Q: What does r²SCAN+U give for Na5V3F14 (sodium vanadium fluoride) (P4/mnc)?
A: The calculated Eg is 1.80 eV.

Q: What does HSE give for NiAl2(P2S6)S2 (C2/m)?
A: The calculated Eg is 2.27 eV.

Q: What does HSE give for CsAu (caesium auride) (F-43m)?
A: The calculated Eg is 3.36 eV.
Measurements on CsAu (Pm-3m) find an optical gap of 2.5 eV (strong excitonic absorption threshold, weaker absorption at lower energies, optical absorption).

Task: estimate the HSE result for CsMn4AsS3 (P42/m).
Answer: calculated Eg 2.34 eV

Task: estimate the DD-RSH-CAM with spin-orbit coupling result for post-perovskite magnesium metagermanate.
Answer: calculated Eg 6.24 eV
In the lab, MgGeO3 (Pbca) shows an optical gap of 5.68 eV (polycrystal, 295 K, diffuse reflectance).

Q: What does HSE give for CsEuScF7 (cesium europium scandium fluoride) (Cmcm)?
A: The calculated Eg is 4.83 eV.

Task: estimate the r²SCAN result for LiCoGe (lithium cobalt germanide) (P4/nmm).
Answer: calculated Eg 0.00 eV

Task: estimate the r²SCAN result for LaMg3N3 (lanthanum magnesium nitride) (P2/c).
Answer: calculated Eg 1.22 eV

Q: What does r²SCAN+rVV10 give for RuWO6 (P2/m)?
A: The calculated Eg is 0.00 eV.

Task: estimate the r²SCAN result for Mg8VO9 (magnesium vanadium oxide) (I4/mmm).
Answer: calculated Eg 1.36 eV

Q: What does HSE give for Al2ZrO5 (aluminum zirconium oxide) (C2/c)?
A: The calculated Eg is 4.68 eV.

Task: estimate the r²SCAN result for the Zr-Nb-Cr-Fe compound ZrNb2CrFe4 (R3m).
Answer: calculated Eg 0.00 eV

Task: estimate the r²SCAN result for AgBiCd2S4 (silver bismuth cadmium sulfide) (Cmmm).
Answer: calculated Eg 0.00 eV

Task: estimate the HSE result for K3Cu2F9 (potassium copper fluoride) (R-3c).
Answer: calculated Eg 3.92 eV

Q: What does HSE give for Tl9InTe6 (thallium indium telluride) (I4/m) (remark: without spin-orbit coupling)?
A: The calculated Eg is 0.07 eV.

Q: What does HSE give for GdHBr (R3m)?
A: The calculated Eg is 0.00 eV.

Q: What does r²SCAN give for Ni3AuH (nickel gold hydride) (Pm-3m)?
A: The calculated Eg is 0.00 eV.

Q: What does r²SCAN+rVV10 give for MgSc2TaS6 (magnesium scandium tantalum sulfide) (F222)?
A: The calculated Eg is 0.00 eV.

Q: What does r²SCAN give for the Ba-Cu-In-Bi compound Ba4CuInBi4 (Pnma) (remark: without spin-orbit coupling)?
A: The calculated Eg is 0.41 eV.

Task: estimate the DD-r²SCANH with spin-orbit coupling result for BiHg3Se4I (P63mc).
Answer: calculated Eg 1.94 eV

Q: What does r²SCAN+rVV10 give for PtSb2S4 (P-3m1)?
A: The calculated Eg is 0.00 eV.

Task: estimate the HSE result for LiCu3Ga4S8 (lithium copper gallium sulfide) (P-4).
Answer: calculated Eg 2.47 eV

Task: estimate the r²SCAN result for Lu2BeO4 (lutetium beryllium oxide) (Fddd).
Answer: calculated Eg 3.82 eV

Task: estimate the HSE result for CaMgMo2N4 (calcium magnesium molybdenum nitride) (P21/m).
Answer: calculated Eg 0.00 eV